Calculated properties

vdW-DF3-opt1 run on Pt4Au [C2/m] finished: computed E_gap = 0.00 eV
r2SCAN run on CdMg₂O₆Zn₃ [No. 156], -0.8% equibiaxial strain in (101̄0) finished: strain energy E_s = 1.292 meV/atom, mean biaxial stress (tension positive) = -2.591 GPa
r2SCAN run on rocksalt CaSe [No. 225], uniaxial strain ∥ [111]: +0.5% finished: mean atomic volume = 26.3 A^3/atom
SCAN+rVV10 run on Nb₂TaZr [No. 225] finished: formation energy per atom = 0.08 eV/atom
TASK run on Si₉Sn [No. 82] (remark: doubtful) finished: m_e* = 0.26 mₑ
HSE06 run on CaFH₃K₂ [No. 71], +0.5% equibiaxial strain in (001) finished: maximum distance from H to its first-shell neighbors = 2.289 angstrom, strain along the (001) plane normal = -0.273 %
PBEsol run on NiAl7 [C2/m] finished: mean atomic volume = 15.0 A^3/atom
r2SCAN run on chalcopyrite As₂GeZn, uniaxial strain ∥ [100]: -1% finished: mean atomic volume = 22.4 A^3/atom; vs experiment: unstrained As2GeZn (I-42d): volume 22.40 Å³/atom (diffraction)
HISS+SOC run on TiAuZn2 [P4/mmm] finished: computed E_gap = 0.00 eV
CHGNet 0.3.0+D3(BJ) (machine-learned potential) run on Br₃HgLi [No. 12], +1% (001) biaxial strain, out-of-plane dimension fixed (remark: without LO-TO splitting) finished: top zone-centre optical mode = 216 cm⁻¹
HSE06 run on Mg₂STe [No. 160] finished: computed E_gap = 2.33 eV
LDA run on Cs4OCl2 [I4/mmm] (remark: doubtful) finished: m_h* (harmonic average over directions) = 0.824 mₑ
HSE06 run on C₂NbW [No. 25] finished: N(E) within ~0.2 eV of E_F = 0.485 states/eV per atom, Fermi velocity averaged over the Fermi surface = 4.387 10⁵ m/s
PET-MAD-S 1.6 (machine-learned potential) run on A15 GaV₃ [No. 223], +3% equibiaxial strain in (001) (remark: without LO-TO splitting) finished: top zone-centre optical mode = 258 cm⁻¹
GLLB-SC run on Pb2Cd2SSe3 [Pm] (remark: doubtful) finished: m_e* = 0.22 mₑ
vdW-DF3-opt1 run on IrPt3 [Pm-3m] (remark: doubtful) finished: Fermi velocity averaged over the Fermi surface = 3.528 10⁵ m/s
HSE06 run on AlCsH₆NaRb [No. 216], -0.5% equibiaxial strain in (001) finished: computed minimum direct band gap = 3.642 eV
SCAN+rVV10 run on Ba2SrSnO [P4/mmm] finished: computed E_gap = 0.00 eV
r2SCAN-L run on CdAgCl3 [P-31m] finished: m_e* = 0.35 mₑ
HSE06+D3(BJ) run on Hf₂S₂Se₄Ti [No. 156], -1.5% equibiaxial strain in (0001) (remark: doubtful) finished: computed minimum direct band gap = 0.803 eV
PET-OMAD-S (machine-learned potential) run on Ti2VCN2 [Imm2] finished: formation energy per atom = -1.44 eV/atom
PBEsol run on LaLuO₃ [No. 156], at 6 GPa finished: mean atomic volume = 13.7 A^3/atom
BLYP run on AlCu₂Ni [No. 25], constrained to the IrNiCu₂ lattice finished: computed E_gap = 0.00 eV
PET-OMat-S (machine-learned potential) run on AgAuPdSn [No. 119] (remark: doubtful: it relaxed to a cell whose proportions differ from the given one's by over 8%) finished: formation energy per atom = -0.22 eV/atom